Simulation summary

[DFT-LDA] ZrTe2 in No. 164, -0.5% isotropic strain within the (0001) plane: electronic density of states near the Fermi level (within about 0.2 eV) = 0.353 states/eV per atom, Fermi velocity averaged over the Fermi surface = 5.523 10⁵ m/s, strain energy = 0.433 meV atom⁻¹, half-trace of the in-plane stress tensor (compression negative) = -0.475 GPa
[DFT-LDA] ZrCo2 in Fd-3m: electronic density of states near the Fermi level (within about 0.2 eV) = 1.167 states/eV per atom
[TPSS] fcc Pt: electronic density of states near the Fermi level (within about 0.2 eV) = 1.825 states/eV per atom, Fermi velocity averaged over the Fermi surface = 4.204 10⁵ m/s
[r2SCAN meta-GGA] BiCrO3 in No. 99, at 6 GPa (remark: doubtful): electronic density of states near the Fermi level (within about 0.2 eV) = 0.015 states/eV per atom
[DFT (PBE)] Sn2GeSi in No. 25: electronic density of states near the Fermi level (within about 0.2 eV) = 0.061 states/eV per atom
[DFT-LDA] TaVCo6 in No. 187: electronic density of states near the Fermi level (within about 0.2 eV) = 0.950 states/eV per atom
[DFT (PBEsol)] HfZr3 in No. 194, -0.8% isotropic strain within the (0001) plane: electronic density of states near the Fermi level (within about 0.2 eV) = 0.945 states/eV per atom, half-trace of the in-plane stress tensor (compression negative) = -1.413 GPa
[AM05] MnB2 in P6/mmm (remark: not the ground state): electronic density of states near the Fermi level (within about 0.2 eV) = 0.349 states/eV per atom, Fermi velocity averaged over the Fermi surface = 4.499 10⁵ m/s, spin polarization ratio near the Fermi energy = -4.43 %, maximum atom-resolved spin moment = 1.731 μ_B [measured: ordered moment 2.6 μB (powder, for Mn, neutron diffraction)]
[DFT (PBE)] Pt3CuSe4, ultrathin sheet: electronic density of states near the Fermi level (within about 0.2 eV) = 0.568 states/eV per atom
[BLYP] MgTaHg6 in No. 187: electronic density of states near the Fermi level (within about 0.2 eV) = 0.479 states/eV per atom
[PBEsol+D3(BJ)] Cs2AuPCl6 in P4/mmm (remark: doubtful: the k-mesh, or the interpolation on it, may be too coarse): electronic density of states near the Fermi level (within about 0.2 eV) = 0.132 states/eV per atom
[r2SCAN+D3(BJ)] WZrS3Se in No. 156, lattice fixed to that of WMoS3Se (remark: doubtful): electronic density of states near the Fermi level (within about 0.2 eV) = 0.164 states/eV per atom
[DFT (PBE)] In2MnFeO6 in No. 187, shear strain of +2.25% between the [0001] and [1-100] directions (remark: doubtful): electronic density of states near the Fermi level (within about 0.2 eV) = 0.129 states/eV per atom, spin polarization ratio near the Fermi energy = -21.45 %
[DFT (PBEsol)] WNbIr2Co4 in No. 38: electronic density of states near the Fermi level (within about 0.2 eV) = 0.784 states/eV per atom, spin polarization ratio near the Fermi energy = 5.11 %, maximum atom-resolved spin moment = 0.239 μ_B
[SCAN] CdGeN2 in No. 156: electronic density of states near the Fermi level (within about 0.2 eV) = 0.117 states/eV per atom
[DFT (PBE)] VMoP2 in No. 187: electronic density of states near the Fermi level (within about 0.2 eV) = 0.792 states/eV per atom
[DFT-LDA] FeCo2Ni in No. 156: electronic density of states near the Fermi level (within about 0.2 eV) = 0.974 states/eV per atom, Fermi velocity averaged over the Fermi surface = 2.939 10⁵ m/s, spin polarization ratio near the Fermi energy = -49.63 %, maximum atom-resolved spin moment = 2.306 μ_B
[r2SCAN meta-GGA] Mn3Se2 in P4mm: electronic density of states near the Fermi level (within about 0.2 eV) = 0.429 states/eV per atom, spin polarization ratio near the Fermi energy = -94.24 %, maximum atom-resolved spin moment = 4.214 μ_B
[DFT (PBEsol)] AlBP2 in No. 12, at 2 GPa: electronic density of states near the Fermi level (within about 0.2 eV) = 0.248 states/eV per atom
[DFT (PBEsol)] InGa2As2Bi in No. 156, lattice fixed to that of InGa2Sb2Bi: electronic density of states near the Fermi level (within about 0.2 eV) = 0.120 states/eV per atom
[DFT (PBEsol)] CaCo2PAs in I4mm: electronic density of states near the Fermi level (within about 0.2 eV) = 0.567 states/eV per atom, spin polarization ratio near the Fermi energy = 26.32 %, maximum atom-resolved spin moment = 0.547 μ_B
[WC] PbGe2SnTe5 in No. 156, at 0.5 GPa (remark: doubtful): electronic density of states near the Fermi level (within about 0.2 eV) = 0.496 states/eV per atom
[DFT (PBEsol)] RbAgF3 in Pm-3m, +1% uniaxial strain along [111]: electronic density of states near the Fermi level (within about 0.2 eV) = 0.274 states/eV per atom, strain energy = 0.152 meV atom⁻¹, longitudinal stress in uniaxial tension (+) or compression (−) = 0.432 GPa
[DFT (PBEsol)] HfNbN2 in Pmmn: electronic density of states near the Fermi level (within about 0.2 eV) = 0.301 states/eV per atom